First-principles data

Measurements on MnFe2O4 (Fd-3m) find a volume of 10.96 Å³/atom (diffraction).
Task: estimate the r2SCAN+U result for spinel MnFe2O4 (Fd-3m).
Answer: volume 11.1 Å³/atom

Task: estimate the r2SCAN+U result for B2MgMnO5 (P-1, No. 2).
Answer: volume 9.9 Å³/atom

Q: What does r2SCAN give for barium lithium fluoride (Pm-3m, No. 221)?
A: The volume is 12.6 Å³/atom.

Task: estimate the r2SCAN+rVV10 result for CdCs4HgSn2 (C2/m, No. 12).
Answer: volume 44.7 Å³/atom

Q: What does r2SCAN give for CrLu2O12Th3 (P-42m, No. 111)?
A: The volume is 13.7 Å³/atom.

Task: estimate the r2SCAN+rVV10 result for Na5(IO3)4F·2H2O (I4, No. 79).
Answer: volume 15.5 Å³/atom

Task: estimate the r2SCAN+rVV10 result for O4SSi (Pnma, No. 62).
Answer: volume 13.5 Å³/atom

Q: What does r2SCAN+rVV10 give for AgBa3GaTe5 (Pnma, No. 62)?
A: The volume is 35.4 Å³/atom.

Task: estimate the r2SCAN result for B8Sc3Ti (P6/mmm, No. 191).
Answer: volume 9.6 Å³/atom

Task: estimate the r2SCAN result for InO6Sc3 (R-3, No. 148).
Answer: volume 12.3 Å³/atom

Task: estimate the optB86b-vdW result for Pb4S7 (C2, No. 5).
Answer: volume 25.8 Å³/atom

Q: What does r2SCAN give for BaGaNO (Pbca, No. 61)?
A: The volume is 16.0 Å³/atom.

Task: estimate the r2SCAN+rVV10 result for As2S2Se (P21/c, No. 14).
Answer: volume 24.1 Å³/atom

Q: What does r2SCAN give for Be2S4Si (I-4, No. 82)?
A: The volume is 16.9 Å³/atom.

Task: estimate the HSE06 result for magnesium germanium nitride (I-42d, No. 122).
Answer: volume 11.7 Å³/atom

Task: estimate the r2SCAN result for Li5Ag2CuMg4Ge4Te16 (P2).
Answer: volume 31.3 Å³/atom

Task: estimate the r2SCAN+U result for BO4V (I-4, No. 82).
Answer: volume 13.9 Å³/atom

In the lab, Ge3Nd2Zn6 (P-62m) shows a volume of 18.75 Å³/atom (diffraction).
Q: What does r2SCAN give for Ge3Nd2Zn6 (P-62m, No. 189)?
A: The volume is 18.6 Å³/atom.

Task: estimate the r2SCAN result for Dy3PaNi4B16 (I-4m2).
Answer: volume 10.0 Å³/atom

Task: estimate the r2SCAN+rVV10 result for BiPdTe3Y4 (R3m, No. 160).
Answer: volume 28.0 Å³/atom

Task: estimate the r2SCANh result for Ca4GeTe5 (R-3m, No. 166).
Answer: volume 31.4 Å³/atom

Task: estimate the r2SCAN+rVV10 result for AsAu2BiSr4 (P4/mmm, No. 123).
Answer: volume 28.9 Å³/atom

Q: What does r2SCAN give for BiNi2O4 (Fd-3m, No. 227)?
A: The volume is 11.9 Å³/atom.

Task: estimate the r2SCAN+rVV10 result for PtSe4 (P21/c).
Answer: volume 22.8 Å³/atom